Ga₃AlNAs₃ (space group R3m, No. 160) by r²SCAN -> lattice constant a 3.832 Å, lattice constant c 37.56 Å, density 4.954 g/cm³, mean distance to the nearest neighbour 2.266 Å
Cr-Co compound Cr₂Co₃ (space group I4/mmm, No. 139), under an applied pressure of 10 GPa by r²SCAN -> density of states within about 0.2 eV of the Fermi level 0.967 states/eV per atom
Sm-Ag-Pb compound SmAgPb (space group P6₃mc, No. 186) by TM -> spin polarisation near the Fermi level 81.84 %, largest spin moment on one atom 5.368 μB
Sc₃AsS₃ (space group Cm, No. 8) by evGW0@r2SCAN -> calculated smallest direct gap 3.711 eV, median energy of the optical transitions 6.597 eV
C₂₆H₂₀N₂O₄S₄ (space group C2/c, No. 15) by r2SCAN+D3(BJ) -> formation energy -0.17 eV per atom
CdAg₂C₂O₆ (space group P3̄, No. 147) by LDA (remark: doubtful: it includes the strain energy of another functional's geometry) -> formation energy -1.12 eV per atom
B2 RuGa by LDA -> density of states within about 0.2 eV of the Fermi level 0.894 states/eV per atom, mean Fermi velocity 4.862 10⁵ m/s
YPd2Al (space group P63/mmc) by r²SCAN -> formation energy -0.98 eV per atom
gold copper germanide (Au₄Cu₄Ge) (space group I4/mmm, No. 139) by r²SCAN -> bulk modulus 140 GPa
Co4PdPt3 (space group Cm) by PBEsol -> volume 12.9 Å³ per atom
In2S2Te (space group Immm) by SevenNet-l3i5 (machine-learned potential) (remark: without LO-TO splitting) -> highest zone-center phonon frequency 252 cm⁻¹
BeTe (space group F-43m), +1.2% uniaxial strain along [110] by HSE06 -> density 5.049 g/cm³, mean distance to the nearest neighbour 2.438 Å, shortest distance from Be to its first shell of neighbours 2.438 Å, longest distance from Be to its first shell of neighbours 2.449 Å, mean transverse strain -0.238 % [measured: unstrained BeTe (F-43m): density = 5.09 g/cm³]
Ta-Ru compound TaRu₇ (space group Fm3̄m, No. 225) by PET-MAD-S 1.6 (machine-learned potential) -> formation energy -0.02 eV per atom
NaCN (sodium cyanide) (space group Cc, No. 9), under an applied pressure of 0.5 GPa by HSE06 -> calculated smallest direct gap 6.625 eV
bromoform (CHBr₃) (space group P6₃, No. 173), under an applied pressure of 1.5 GPa by DD-RSH-CAM -> calculated band gap 6.47 eV
N-diniobium pentoxide, ε_biax = -3.6% in the (001) plane by HSE06 -> volume 13.2 Å³ per atom [measured: unstrained Nb2O5 (C2/c): volume = 11.91 Å³/atom (diffraction)]